DFT results

Crystal; Space group; Functional; Remark; Result; experiment
tetragonal TiRhCu2; P4/mmm; PET-MAD-S 1.6 (machine-learned potential); -; "elastic tensor component C44 97.69 GPa; VRH Poisson's ratio 0.323; longitudinal wave velocity of the polycrystalline aggregate 5.386 km s⁻¹; transverse acoustic velocity v_T in polycrystalline form 2.752 km s⁻¹; θ_D from the mean sound velocity 389.6 K"; -
tetragonal PbSn4SeTe4; I4/mmm; PET-MAD-S 1.6 (machine-learned potential); -; "elastic tensor component C44 9.04 GPa; VRH Poisson's ratio 0.286; longitudinal wave velocity of the polycrystalline aggregate 3.148 km s⁻¹; transverse acoustic velocity v_T in polycrystalline form 1.723 km s⁻¹; θ_D from the mean sound velocity 180.2 K"; Pb0.2Sn0.8Se0.2Te0.8 (alloy, Fm-3m): Debye temperature = 190.5 K (from elastic constants, from measured sound speeds)
trigonal Al4NP3; P3m1; MACE-MPA-0 (machine-learned potential); -; "elastic tensor component C44 37.70 GPa; VRH Poisson's ratio 0.319; empirical-model Hv 6.324 GPa; longitudinal wave velocity of the polycrystalline aggregate 8.016 km s⁻¹; transverse acoustic velocity v_T in polycrystalline form 4.134 km s⁻¹; θ_D from the mean sound velocity 523.9 K"; -
trigonal Cd2Zn6S5Se3; P3m1; PET-OMat-S (machine-learned potential); -; "elastic tensor component C44 20.53 GPa; VRH Poisson's ratio 0.314; longitudinal wave velocity of the polycrystalline aggregate 4.468 km s⁻¹; transverse acoustic velocity v_T in polycrystalline form 2.325 km s⁻¹; θ_D from the mean sound velocity 272.9 K"; -
tetragonal KRbCa2AsSb; P4mm; PET-OMAD-S (machine-learned potential); -; "elastic tensor component C44 5.52 GPa; VRH Poisson's ratio 0.298; longitudinal wave velocity of the polycrystalline aggregate 3.275 km s⁻¹; transverse acoustic velocity v_T in polycrystalline form 1.757 km s⁻¹; θ_D from the mean sound velocity 176.8 K"; -
rhombohedral Ba2GeI6; R-3m; PET-OMAD-S+D3(BJ) (machine-learned potential); -; "elastic tensor component C44 8.57 GPa; VRH Poisson's ratio 0.316"; -
tetragonal In5GaSb6; P-4m2; PET-MAD-S 1.6 (machine-learned potential); -; "elastic tensor component C44 30.39 GPa; VRH Poisson's ratio 0.279; empirical-model Hv 3.442 GPa; longitudinal wave velocity of the polycrystalline aggregate 3.643 km s⁻¹; transverse acoustic velocity v_T in polycrystalline form 2.017 km s⁻¹; θ_D from the mean sound velocity 206.6 K"; -
tetragonal HfTiO4; I41/amd; PBEsol; -; "elastic tensor component C44 24.84 GPa; highest Gamma-point phonon wavenumber of the calculated cell 915.4 cm^-1; VRH Poisson's ratio 0.386; longitudinal wave velocity of the polycrystalline aggregate 6.451 km s⁻¹; transverse acoustic velocity v_T in polycrystalline form 2.781 km s⁻¹; θ_D from the mean sound velocity 409.0 K"; -
HfTiAl2; P4/mmm; PET-MAD-S 1.6 (machine-learned potential); -; "elastic tensor component C44 103.1 GPa; VRH Poisson's ratio 0.272; longitudinal wave velocity of the polycrystalline aggregate 5.413 km s⁻¹; transverse acoustic velocity v_T in polycrystalline form 3.030 km s⁻¹; θ_D from the mean sound velocity 388.5 K"; -
rhombohedral Si5CGe4; R3m; SevenNet-l3i5 (machine-learned potential); -; "elastic tensor component C44 40.00 GPa; VRH Poisson's ratio 0.305; empirical-model Hv 5.551 GPa; longitudinal wave velocity of the polycrystalline aggregate 5.902 km s⁻¹; transverse acoustic velocity v_T in polycrystalline form 3.125 km s⁻¹; θ_D from the mean sound velocity 386.1 K"; -
hexagonal ScZrSnN; P-6m2; SevenNet-0 (machine-learned potential); -; "elastic tensor component C44 44.84 GPa; VRH Poisson's ratio 0.363; longitudinal wave velocity of the polycrystalline aggregate 5.420 km s⁻¹; transverse acoustic velocity v_T in polycrystalline form 2.514 km s⁻¹; θ_D from the mean sound velocity 325.7 K"; -
Sr2AuSb; P4/mmm; PET-OMat-S (machine-learned potential); -; "elastic tensor component C44 17.46 GPa; VRH Poisson's ratio 0.264; longitudinal wave velocity of the polycrystalline aggregate 3.080 km s⁻¹; transverse acoustic velocity v_T in polycrystalline form 1.745 km s⁻¹; θ_D from the mean sound velocity 183.6 K"; -
trigonal B3P2Sb; P3m1; PBEsol; -; "elastic tensor component C44 104.7 GPa; VRH Poisson's ratio 0.181; empirical-model Hv 17.02 GPa; longitudinal wave velocity of the polycrystalline aggregate 8.119 km s⁻¹; transverse acoustic velocity v_T in polycrystalline form 5.065 km s⁻¹; θ_D from the mean sound velocity 695.8 K"; -
Ga3As2Sb; P3m1; PBEsol; -; "elastic tensor component C44 33.00 GPa; VRH Poisson's ratio 0.257; empirical-model Hv 5.368 GPa; longitudinal wave velocity of the polycrystalline aggregate 4.487 km s⁻¹; transverse acoustic velocity v_T in polycrystalline form 2.567 km s⁻¹; θ_D from the mean sound velocity 291.7 K"; -
trigonal Sr2GeSe3; P-3m1; PET-OMat-S (machine-learned potential); -; "elastic tensor component C44 37.44 GPa; VRH Poisson's ratio 0.242; longitudinal wave velocity of the polycrystalline aggregate 4.176 km s⁻¹; transverse acoustic velocity v_T in polycrystalline form 2.435 km s⁻¹; θ_D from the mean sound velocity 262.9 K"; -
hexagonal Ti4GeC2S; P-6m2; PET-OMat-S (machine-learned potential); -; "elastic tensor component C44 129.3 GPa; VRH Poisson's ratio 0.218; longitudinal wave velocity of the polycrystalline aggregate 7.804 km s⁻¹; transverse acoustic velocity v_T in polycrystalline form 4.688 km s⁻¹; θ_D from the mean sound velocity 656.8 K"; -
rhombohedral HfMoWC2; R3m; SevenNet-0 (machine-learned potential); -; "elastic tensor component C44 72.27 GPa; VRH Poisson's ratio 0.387; longitudinal wave velocity of the polycrystalline aggregate 5.008 km s⁻¹; transverse acoustic velocity v_T in polycrystalline form 2.147 km s⁻¹; θ_D from the mean sound velocity 308.8 K"; -
tetragonal Ba2ZrS2Te2; I4/mmm; PBEsol; -; "elastic tensor component C44 13.63 GPa; VRH Poisson's ratio 0.283; longitudinal wave velocity of the polycrystalline aggregate 3.961 km s⁻¹; transverse acoustic velocity v_T in polycrystalline form 2.177 km s⁻¹; θ_D from the mean sound velocity 231.4 K"; -
Cd4Hg2SSe5; P3m1; PBEsol; -; "elastic tensor component C44 12.55 GPa; VRH Poisson's ratio 0.373; longitudinal wave velocity of the polycrystalline aggregate 3.368 km s⁻¹; transverse acoustic velocity v_T in polycrystalline form 1.516 km s⁻¹; θ_D from the mean sound velocity 168.0 K"; -
In2CN2O2; P63/mmc; SevenNet-l3i5 (machine-learned potential); -; "elastic tensor component C44 18.98 GPa; VRH Poisson's ratio 0.433; longitudinal wave velocity of the polycrystalline aggregate 4.843 km s⁻¹; transverse acoustic velocity v_T in polycrystalline form 1.669 km s⁻¹; θ_D from the mean sound velocity 240.1 K"; -
trigonal W3Rh2Pt; P3m1; SevenNet-l3i5 (machine-learned potential); doubtful: the cell is unstable against strain in DFT; "elastic tensor component C44 61.06 GPa; VRH Poisson's ratio 0.379; longitudinal wave velocity of the polycrystalline aggregate 4.623 km s⁻¹; transverse acoustic velocity v_T in polycrystalline form 2.042 km s⁻¹; θ_D from the mean sound velocity 275.3 K"; -
tetragonal Ca3Zn2Ga; P4/mmm; PET-OMAD-S (machine-learned potential); -; "elastic tensor component C44 35.10 GPa; VRH Poisson's ratio 0.239; longitudinal wave velocity of the polycrystalline aggregate 4.288 km s⁻¹; transverse acoustic velocity v_T in polycrystalline form 2.512 km s⁻¹; θ_D from the mean sound velocity 289.2 K"; -
trigonal KGaAsH; P3m1; PET-OMAD-S (machine-learned potential); -; "elastic tensor component C44 24.82 GPa; VRH Poisson's ratio 0.183; longitudinal wave velocity of the polycrystalline aggregate 4.332 km s⁻¹; transverse acoustic velocity v_T in polycrystalline form 2.699 km s⁻¹; θ_D from the mean sound velocity 320.7 K"; -
tetragonal CdSb2; P43212; PET-OMAD-S+D3(BJ) (machine-learned potential); -; "elastic tensor component C44 11.73 GPa; VRH Poisson's ratio 0.363; longitudinal wave velocity of the polycrystalline aggregate 3.124 km s⁻¹; transverse acoustic velocity v_T in polycrystalline form 1.450 km s⁻¹; θ_D from the mean sound velocity 150.7 K"; -
trigonal Co2GaGe2; P-3m1; SevenNet-l3i5 (machine-learned potential); -; "elastic tensor component C44 23.88 GPa; VRH Poisson's ratio 0.363; longitudinal wave velocity of the polycrystalline aggregate 4.703 km s⁻¹; transverse acoustic velocity v_T in polycrystalline form 2.182 km s⁻¹; θ_D from the mean sound velocity 304.1 K"; -
NaBeBi; P63/mmc; PET-OMat-S+D3(BJ) (machine-learned potential); -; "elastic tensor component C44 13.67 GPa; VRH Poisson's ratio 0.178; longitudinal wave velocity of the polycrystalline aggregate 3.604 km s⁻¹; transverse acoustic velocity v_T in polycrystalline form 2.255 km s⁻¹; θ_D from the mean sound velocity 258.2 K"; -
tetragonal TiNiPd2; P4/mmm; EAM (force field); -; "elastic tensor component C44 60.85 GPa; VRH Poisson's ratio 0.365; longitudinal wave velocity of the polycrystalline aggregate 4.577 km s⁻¹; transverse acoustic velocity v_T in polycrystalline form 2.110 km s⁻¹; θ_D from the mean sound velocity 288.2 K"; -
La2IrGaSb; P4/mmm; MACE-MPA-0 (machine-learned potential); -; "elastic tensor component C44 15.72 GPa; VRH Poisson's ratio 0.321; longitudinal wave velocity of the polycrystalline aggregate 3.696 km s⁻¹; transverse acoustic velocity v_T in polycrystalline form 1.897 km s⁻¹; θ_D from the mean sound velocity 204.1 K"; -
hexagonal BaPd2Al3; P6/mmm; PET-OMAD-S (machine-learned potential); -; "elastic tensor component C44 45.47 GPa; VRH Poisson's ratio 0.293; longitudinal wave velocity of the polycrystalline aggregate 4.794 km s⁻¹; transverse acoustic velocity v_T in polycrystalline form 2.593 km s⁻¹; θ_D from the mean sound velocity 319.8 K"; -
tetragonal Fr2ZnF4; I4/mmm; PET-MAD-S 1.6 (machine-learned potential); -; "elastic tensor component C44 10.38 GPa; VRH Poisson's ratio 0.298; longitudinal wave velocity of the polycrystalline aggregate 2.795 km s⁻¹; transverse acoustic velocity v_T in polycrystalline form 1.499 km s⁻¹; θ_D from the mean sound velocity 182.9 K"; -
Au2InAg2Sb; P-4m2; PET-OMAD-S (machine-learned potential); -; "elastic tensor component C44 10.48 GPa; VRH Poisson's ratio 0.458; longitudinal wave velocity of the polycrystalline aggregate 2.982 km s⁻¹; transverse acoustic velocity v_T in polycrystalline form 0.835 km s⁻¹; θ_D from the mean sound velocity 101.5 K"; -
tetragonal Li2AgPS4; I-42m; MACE-MPA-0 (machine-learned potential); -; "elastic tensor component C44 13.90 GPa; VRH Poisson's ratio 0.323; longitudinal wave velocity of the polycrystalline aggregate 4.152 km s⁻¹; transverse acoustic velocity v_T in polycrystalline form 2.124 km s⁻¹; θ_D from the mean sound velocity 259.2 K"; -